formula & space group & system & method & remark & result & experiment \\
\hline
FeCo2Pd2 & P-1 & - & r2SCAN meta-GGA & - & density of states within about 0.4 eV of the Fermi level 0.824 states/eV per atom; spin polarisation near the Fermi level -69.15 %; largest spin moment on one atom 3.026 μB & - \\
Co$_{4}$WMoNb$_{2}$Ta$_{4}$ & Amm2, no. 38 & - & r2SCAN meta-GGA & - & formation energy -0.09 eV per atom & - \\
Pb5Sn3S4Se4 & Pmm2 & - & TM & - & calculated gap between filled and empty levels 0.195 eV & - \\
FrRbO4 & C2/m & (010) surface, 6.4 Å film & DFT (PBEsol) & - & density of states within about 0.2 eV of the Fermi level 2.125 states/eV per atom & - \\
Ga$_{2}$AlCo$_{3}$Mn$_{3}$Ta$_{3}$ & Imm2, no. 44 & - & r2SCAN meta-GGA & - & bulk modulus 231 GPa & - \\
Pr$_{2}$O$_{2}$Te & I4/mmm, no. 139 & - & PET-OMat-S (machine-learned potential) & - & volume 22.0 Å³ per atom & volume 21.16 Å³/atom (diffraction) \\
A15 AlNb$_{3}$ & Pm$\bar{3}$n, no. 223 & Bi dopant on a Nb site, 1 in every 24 substituted & r2SCAN meta-GGA & - & density of states within about 0.4 eV of the Fermi level 0.946 states/eV per atom & - \\
Li2RbF3 & I4/mmm & neutral F vacancy (V(F)) (4-fold site), 30-atom cell & revTPSS & - & net spin moment of the cell 1 μB; largest spin moment on one atom 0.029 μB & - \\
Ti$_{2}$Ta$_{5}$Nb intermetallic & I4/mmm, no. 139 & neutral Ta vacancy defect (next to 8 Ta), supercell size: 32 atoms & DFT (PBEsol) & - & density of states within about 0.4 eV of the Fermi level 1.388 states/eV per atom & - \\
titanium tantalum niobium carbide Ti$_{4}$Ta$_{3}$NbC$_{8}$ & P$\bar{1}$, no. 2 & neutral Nb on the Ta site (site 1 of 2), supercell size: 32 atoms & r²SCAN+SOC & - & density of states within about 0.4 eV of the Fermi level 0.291 states/eV per atom & - \\
Zr4InGeN2 & P-6m2 & neutral N vacancy, 32-atom cell, from the pure elements & r²SCAN+SOC & - & formation energy 4.37 eV & - \\
Fe$_{12}$Co$_{3}$Ni intermetallic & Pm$\bar{3}$m, no. 221 & - & r2SCAN meta-GGA & - & bulk modulus 188 GPa & - \\
Y$_{3}$AgCu$_{2}$ intermetallic & P4/mmm, no. 123 & (110)-oriented surface, film 9.8 angstroms in thickness & r2SCAN meta-GGA & - & surface energy 1.12 J/m² & - \\
AgZnGa intermetallic & I4mm, no. 107 & - & r²SCAN+SOC & - & density of states within about 0.4 eV of the Fermi level 0.230 states/eV per atom & - \\
Ir$_{3}$Ni intermetallic & P$\bar{6}$m2, no. 187 & - & DFT (PBEsol) & - & density of states within about 0.2 eV of the Fermi level 1.375 states/eV per atom; mean Fermi velocity 3.392 10⁵ m/s & - \\
AgCu3 & P4/mmm & - & DFT (PBEsol) & - & density of states within about 0.4 eV of the Fermi level 0.290 states/eV per atom & - \\
α-quartz SiO$_{2}$ & P3$_{2}$21, no. 154 & - & mBJ & - & calculated band gap 8.56 eV & band gap 9.0 eV (quartz, approximate) \\
SnY$_{2}$La$_{2}$GeO & Cmcm, no. 63 & - & r2SCAN meta-GGA & - & calculated band gap 0.00 eV & - \\
Ag2Cu5 & I4/mmm & (100) surface, 6.9 Å film & DFT (PBEsol) & - & surface energy 1.59 J/m² & - \\
Zr$_{2}$NbAg intermetallic & - & (110) slab, about 7 Å thick, with lithium in place of the outermost silver & DFT (PBEsol) & - & work function 4.12 eV & - \\
barium strontium aluminum arsenide Ba$_{2}$SrAl$_{2}$As$_{4}$ & P$\bar{1}$, no. 2 & neutral As vacancy defect (7-fold site), supercell size: 36 atoms & DFT (PBEsol) & - & calculated widest gap near the Fermi level 0.300 eV; calculated gap between filled and empty levels 0.000 eV & - \\
PtPdAgGa intermetallic & P4mm, no. 99 & - & HSE06 hybrid DFT & - & formation energy -0.56 eV per atom & - \\
rock-salt AgF & - & (001)-oriented surface, film 4.9 angstroms in thickness & DFT-LDA & doubtful: the gap is so narrow that the bands may be crossed or inverted & calculated band gap 0.10 eV & bulk AgF (Fm-3m): band gap 2.8 eV \\
Li2BaSiSTe3 & Cm & - & DFT-LDA & - & mean electron effective mass 0.34 electron masses & - \\